| crystal | space group | case | theory | remark | result | experiment |
|---|---|---|---|---|---|---|
| LaFeF6 | Fm-3m | +1.6% biaxial strain in the (110) plane | CAM-B3LYP | - | lowest ω_opt(Γ) (< 0 if imaginary) 30.16 1/cm | - |
| As₂In₅Sb₃ | Imm2 | -4.5% equibiaxial strain in (001) | DFT-PBEsol | - | cell volume per atom 31 Å³ per atom | - |
| In₂Te₅ | C2/m | uniaxial strain ∥ [010]: +2.25% | r²SCAN+D3(BJ) | without LO-TO splitting | highest phonon wavenumber at q = 0 (without LO–TO splitting) 201 1/cm | - |
| CaGaAlSe4 | Cmcm | - | r²SCAN+rVV10 | doubtful | reciprocal of the direction-averaged inverse hole effective mass 1.159 m_0 | - |
| Li₅O₅V | C2/m | - | CAM-B3LYP | - | calculated energy gap 5.9 eV | - |
| AgIn₂Zn | Amm2 | - | PET-OMat-S (machine-learned potential) | - | formation enthalpy 0.0 eV atom⁻¹ | - |
| LiMgNaS₂ | I4̄m2 | - | TPSSh | - | calculated lowest direct band-gap energy E_dir 3.705 eV | - |
| ε-Ag3Sn | Pmmn | - | SCAN+rVV10 | - | density of states within about 0.2 eV of the Fermi energy 0.247 states/eV per atom | - |
| AgCa₃Mg₂ | P4/mmm | - | DFT-r2SCAN | - | bulk resistivity at room temperature 12 μΩ-cm | - |
| Ga₃InSb₄Se₄ | Cm | - | rVV10 | - | reciprocal of the direction-averaged inverse hole effective mass 0.599 m_0; polycrystalline shear modulus in the Voigt-Reuss-Hill approximation 10.93 GPa; Young's modulus (Voigt–Reuss–Hill average) 28.44 GPa; maximum zone-centre phonon frequency ω_max of the modelled cell 238.4 1/cm; energy of mixing ΔE_mix (reference states: InSbSe and GaSbSe, both in space group Pm) 6.050 meV/atom; polycrystalline Poisson's ratio ν (Hill average) 0.301 | - |
| AuFRb₂ | R3̄m | - | DFT (LDA) | - | electron effective mass 0.39 m_0 | - |
| SrHOBr | P63mc | - | SevenNet-l3i5 (machine-learned potential) | - | polycrystalline shear modulus in the Voigt-Reuss-Hill approximation 14.61 GPa; Young's modulus (Voigt–Reuss–Hill average) 38.21 GPa; C11 59.83 GPa; C12 26.07 GPa; C13 18.17 GPa; C33 54.68 GPa | - |
| Lu₂O₆ScY | P1 | - | DFT-PBEsol | - | polycrystalline shear modulus in the Voigt-Reuss-Hill approximation 70.16 GPa; Young's modulus (Voigt–Reuss–Hill average) 183.8 GPa; polycrystalline Poisson's ratio ν (Hill average) 0.310; aggregate compressional wave velocity VP 5.961 km s⁻¹; S-wave velocity of the polycrystalline material 3.127 km s⁻¹ | - |
| HfO₄Zr | I4̄m2 | +0.75% equibiaxial strain in (001) | DFT-r2SCAN | - | calculated lowest direct band-gap energy E_dir 4.772 eV | - |
| Ag₂Br₆Te | R3̄ | - | LDA+SOC | - | calculated energy gap 1.5 eV | - |
| Cu₇Si | Fm3̄m | - | WC | - | formation enthalpy -0.1 eV atom⁻¹ | - |
| Ba₃O₉Y₄ | R3 | - | SevenNet-l3i5 (machine-learned potential) | - | formation enthalpy -3.2 eV atom⁻¹ | - |
| CaCu4In | F-43m | -1.5% uniaxial strain along [001] | PET-OMat-S (machine-learned potential) | - | lowest ω_opt(Γ) (< 0 if imaginary) 98.63 1/cm | - |
| IrNiCuAl3 | P4mm | - | DFT-PBEsol | - | C33 239.3 GPa; C44 124.7 GPa; polycrystalline Poisson's ratio ν (Hill average) 0.281; aggregate compressional wave velocity VP 5.901 km s⁻¹; S-wave velocity of the polycrystalline material 3.257 km s⁻¹; θD^el 463.7 K | - |
| Ba₂SSe₇Sr₂Ti₂ | P1 | - | DFT-r2SCAN | - | electron effective mass 1.40 m_0 | - |
| C₂HfTa | R3m | - | HSE12 | - | density of states within about 0.2 eV of the Fermi energy 0.325 states/eV per atom; ⟨vF⟩ 5.385 10⁵ m/s | - |
| AuSn2 | Pnnm | - | DFT-PBEsol | - | cell volume per atom 25 Å³ per atom | AuSn2 (Pbca): volume = 23.72 Å³/atom (diffraction) |
| As₂CaLaPd₂ | P3̄m1 | uniaxial strain ∥ [112̄0]: +3.6% | DFT-HSE06 | - | density of states within about 0.2 eV of the Fermi energy 0.223 states/eV per atom; uniaxial normal stress (compression negative) 3.994 GPa | - |
| Hf2AuAg3 | P4mm | - | r²SCAN+rVV10 | - | formation enthalpy -0.2 eV atom⁻¹ | - |